First-principles data

## Rh-Pt-Ni compound Rh6PtNi [#187]
MACE-MPA-0 (machine-learned potential) results
G_VRH: 97.01 GPa
Young's modulus (Voigt–Reuss–Hill average): 257.4 GPa
elastic constant C11: 434.7 GPa
elastic constant C12: 198.0 GPa
elastic constant C13: 158.0 GPa
elastic constant C33: 353.6 GPa

## CaF2-type AuIn2
MACE-MPA-0 (machine-learned potential) results
G_VRH: 16.58 GPa
Young's modulus (Voigt–Reuss–Hill average): 44.99 GPa
elastic constant C11: 75.22 GPa
elastic constant C12: 40.72 GPa
elastic constant C44: 16.16 GPa

## magnesium iodide (MgI2) [#137]
r2SCAN+D3(BJ) results
G_VRH: 5.74 GPa
Young's modulus (Voigt–Reuss–Hill average): 14.88 GPa
elastic constant C11: 32.42 GPa
elastic constant C12: 1.74 GPa
elastic constant C13: 7.95 GPa

## GaIn5P5Sb [#156], on the lattice of In5GaAs5Sb
DFT-PBEsol results
G_VRH: 28.29 GPa
Young's modulus (Voigt–Reuss–Hill average): 68.67 GPa
elastic constant C11: 78.97 GPa
elastic constant C12: 22.82 GPa
elastic constant C13: 15.05 GPa
elastic constant C33: 96.04 GPa

## cobalt platinum silicide (Co3PtSi8) [#12]
PET-OMat-S (machine-learned potential) results
G_VRH: 49.71 GPa
Young's modulus (Voigt–Reuss–Hill average): 135.1 GPa

## CdMgSSe [P3m1]
MACE-MPA-0 (machine-learned potential) results
G_VRH: 15.09 GPa
Young's modulus (Voigt–Reuss–Hill average): 40.76 GPa
elastic constant C11: 66.86 GPa
elastic constant C12: 40.76 GPa
elastic constant C13: 29.56 GPa
elastic constant C33: 76.35 GPa

## ordered Sc0.5In0.5N [#166]
DFT-PBEsol results
G_VRH: 110.2 GPa
Young's modulus (Voigt–Reuss–Hill average): 278.5 GPa
elastic constant C11: 384.6 GPa
elastic constant C12: 114.1 GPa
elastic constant C13: 102.3 GPa

## Sn3S5Se [P3m1]
PET-OMat-S+D3(BJ) (machine-learned potential) results
G_VRH: 19.05 GPa
Young's modulus (Voigt–Reuss–Hill average): 48.79 GPa
elastic constant C11: 124.7 GPa
elastic constant C12: 38.02 GPa
elastic constant C13: 18.62 GPa
elastic constant C33: 27.69 GPa

## ordered Sn0.2Si0.8C [#156]
PET-OMAD-S+D3(BJ) (machine-learned potential) results
G_VRH: 148.7 GPa
Young's modulus (Voigt–Reuss–Hill average): 357.3 GPa
elastic constant C11: 419.0 GPa
elastic constant C12: 107.2 GPa
elastic constant C13: 60.72 GPa
elastic constant C33: 499.8 GPa

## ordered CuS0.8Se0.2 [#160]
PET-MAD-S 1.6 (machine-learned potential) results
G_VRH: 21.15 GPa
Young's modulus (Voigt–Reuss–Hill average): 58.83 GPa
elastic constant C11: 116.3 GPa
elastic constant C12: 76.35 GPa
elastic constant C13: 72.84 GPa
elastic constant C33: 135.2 GPa

## Bi3Se2Te [#164]
PET-OMat-S+D3(BJ) (machine-learned potential) results
G_VRH: 14.73 GPa
Young's modulus (Voigt–Reuss–Hill average): 39.20 GPa
elastic constant C11: 60.67 GPa
elastic constant C12: 26.66 GPa
elastic constant C13: 32.22 GPa
elastic constant C33: 45.19 GPa

## CaH4MgO4 [#12]
SevenNet-l3i5+D3(BJ) (machine-learned potential) results
G_VRH: 31.79 GPa
Young's modulus (Voigt–Reuss–Hill average): 79.72 GPa
ν (Hill average): 0.254

## antifluorite Na2Se [Fm-3m]
DFT (LDA) results
G_VRH: 16.64 GPa
Young's modulus (Voigt–Reuss–Hill average): 41.82 GPa
elastic constant C11: 50.39 GPa
elastic constant C12: 17.80 GPa
elastic constant C44: 16.87 GPa

## Ge3Sb4 [#159]
SevenNet-l3i5 (machine-learned potential) results
G_VRH: 6.39 GPa
Young's modulus (Voigt–Reuss–Hill average): 17.49 GPa
elastic constant C11: 30.60 GPa
elastic constant C12: 19.53 GPa
elastic constant C13: 16.83 GPa
elastic constant C33: 33.95 GPa

## 2H-AlP
GFN1-xTB (tight binding) results
G_VRH: 37.04 GPa
Young's modulus (Voigt–Reuss–Hill average): 94.19 GPa
elastic constant C11: 122.6 GPa
elastic constant C12: 48.25 GPa
elastic constant C13: 33.94 GPa
elastic constant C33: 140.7 GPa

## HfTaCo6Al4 [Pmm2]
PET-OMat-S (machine-learned potential) results
G_VRH: 66.49 GPa
Young's modulus (Voigt–Reuss–Hill average): 176.0 GPa

## silver platinum bismuth oxide (AgPt2BiO4) [#139]
MACE-MPA-0 (machine-learned potential) results
G_VRH: 38.99 GPa
Young's modulus (Voigt–Reuss–Hill average): 107.9 GPa
elastic constant C11: 170.0 GPa
elastic constant C12: 140.6 GPa
elastic constant C13: 102.5 GPa
elastic constant C33: 411.6 GPa

## indium copper oxide (InCu3O2) [#67]
MACE-MPA-0 (machine-learned potential) results
G_VRH: 7.37 GPa
Young's modulus (Voigt–Reuss–Hill average): 21.35 GPa
ν (Hill average): 0.448
longitudinal sound speed in the polycrystalline material: 3.637 km s⁻¹
isotropic aggregate VS: 1.116 km s⁻¹
elastic Debye temperature θD: 150.9 K

## GeO4Zr [#125]
MACE-MPA-0 (machine-learned potential) results
G_VRH: 70.96 GPa
Young's modulus (Voigt–Reuss–Hill average): 192.1 GPa
ν (Hill average): 0.354
longitudinal sound speed in the polycrystalline material: 7.309 km s⁻¹
isotropic aggregate VS: 3.476 km s⁻¹
elastic Debye temperature θD: 527.7 K

## periclase (MgO)
PET-MAD-S 1.6 (machine-learned potential) results
G_VRH: 137.0 GPa
Young's modulus (Voigt–Reuss–Hill average): 320.9 GPa
elastic constant C11: 310.5 GPa
elastic constant C12: 88.61 GPa
elastic constant C44: 157.8 GPa
experiment: shear modulus 131 GPa, Young's modulus 310 GPa (at room temperature, on a single crystal), C11 297.1 GPa (rocksalt, single crystal, Brillouin scattering), C12 92 GPa (cubic, single crystal, 298 K), C44 148 GPa (single crystal, 293 K, ultrasonic)

## In3GaP2As2 [P-4m2]
DFT-PBEsol results
G_VRH: 31.97 GPa
Young's modulus (Voigt–Reuss–Hill average): 82.07 GPa
elastic constant C11: 112.0 GPa
elastic constant C12: 28.55 GPa
elastic constant C13: 48.79 GPa

## NaCl-type AsSn
PET-OMat-S (machine-learned potential) results
G_VRH: 38.47 GPa
Young's modulus (Voigt–Reuss–Hill average): 96.50 GPa
elastic constant C11: 162.5 GPa
elastic constant C12: 16.93 GPa
elastic constant C44: 24.37 GPa
ν (Hill average): 0.254

## AlAs2Ga5P4 [#8]
GFN1-xTB (tight binding) results
G_VRH: 35.76 GPa
Young's modulus (Voigt–Reuss–Hill average): 90.78 GPa
ν (Hill average): 0.269
Vickers hardness (empirical model): 5.400 GPa
longitudinal sound speed in the polycrystalline material: 5.342 km s⁻¹
isotropic aggregate VS: 3.002 km s⁻¹

## rutile F2Ni [#136]
DFT-r2SCAN results
G_VRH: 42.80 GPa
Young's modulus (Voigt–Reuss–Hill average): 115.7 GPa
max. atomic spin moment ms: 1.739 μB
ν (Hill average): 0.352
longitudinal sound speed in the polycrystalline material: 6.205 km s⁻¹
experiment: shear modulus 45.9 GPa (rutile, 300 K, Hill average from single-crystal elastic constants, ultrasonic pulse), ordered moment 2 μB (tetragonal, for Ni, 23 K), Poisson's ratio 0.331 (rutile, 300 K, Hill average from single-crystal elastic constants, ultrasonic pulse), longitudinal speed of sound 6.147 km/s (rutile, 300 K, isotropic Hill average from single-crystal elastic constants, ultrasonic pulse)

## niobium nitride (NbN) [#109]
CHGNet 0.3.0 (machine-learned potential) results
G_VRH: 78.54 GPa
Young's modulus (Voigt–Reuss–Hill average): 222.4 GPa
elastic constant C11: 666.8 GPa
elastic constant C12: 401.3 GPa
elastic constant C13: 374.6 GPa
elastic constant C33: 457.8 GPa
experiment: NbN (hexagonal epsilon, P63/mmc): shear modulus 201 GPa (ceramic, 300 K, ultrasonic measurements); NbN (ε, hexagonal, P63/mmc): Young's modulus 480 GPa

## ordered GaP0.5As0.5 [#31], on the lattice of In2PAs
DFT-PBEsol results
G_VRH: 32.37 GPa
Young's modulus (Voigt–Reuss–Hill average): 64.27 GPa
ν (Hill average): -0.007
longitudinal sound speed in the polycrystalline material: 4.107 km s⁻¹
isotropic aggregate VS: 2.914 km s⁻¹
elastic Debye temperature θD: 314.5 K

## Ga5AlN6 [R3]
GFN1-xTB (tight binding) results
G_VRH: 52.00 GPa
Young's modulus (Voigt–Reuss–Hill average): 132.5 GPa
elastic constant C11: 174.4 GPa
elastic constant C12: 64.79 GPa
elastic constant C13: 50.31 GPa
elastic constant C33: 198.9 GPa

## cubic perovskite O3PbTi, started as Pmmm
PBE+U results
G_VRH: 91.74 GPa
Young's modulus (Voigt–Reuss–Hill average): 233.8 GPa
relative energy vs. the P4mm polymorph: 30.86 meV per atom
ν (Hill average): 0.274
longitudinal sound speed in the polycrystalline material: 6.063 km s⁻¹
experiment: O3PbTi (P4mm): Young's modulus 81 GPa (298 K); O3PbTi (phase not stated): Poisson's ratio 0.2 (approximate, ceramic with O3PbTi main phase)

## copper manganese carbide (CuMn7C2) [#123]
MACE-MPA-0 (machine-learned potential) results
G_VRH: 80.78 GPa
Young's modulus (Voigt–Reuss–Hill average): 202.9 GPa
elastic constant C11: 251.3 GPa
elastic constant C12: 124.6 GPa
elastic constant C13: 53.06 GPa
elastic constant C33: 284.1 GPa

## Pb2SnSe3 [P-3m1]
PET-OMat-S (machine-learned potential) results
G_VRH: 22.93 GPa
Young's modulus (Voigt–Reuss–Hill average): 58.72 GPa
elastic constant C11: 73.80 GPa
elastic constant C12: 23.64 GPa
elastic constant C13: 36.02 GPa
elastic constant C33: 62.08 GPa

## AlNbO2Se2 [#65]
PET-OMat-S (machine-learned potential) results
G_VRH: 32.73 GPa
Young's modulus (Voigt–Reuss–Hill average): 90.79 GPa
ν (Hill average): 0.387
longitudinal sound speed in the polycrystalline material: 5.738 km s⁻¹
isotropic aggregate VS: 2.465 km s⁻¹
elastic Debye temperature θD: 329.6 K

## CN2Zr3 [#164]
SevenNet-0 (machine-learned potential) results
G_VRH: 114.4 GPa
Young's modulus (Voigt–Reuss–Hill average): 295.5 GPa
elastic constant C11: 381.8 GPa
elastic constant C12: 154.4 GPa
elastic constant C13: 170.5 GPa
elastic constant C33: 378.2 GPa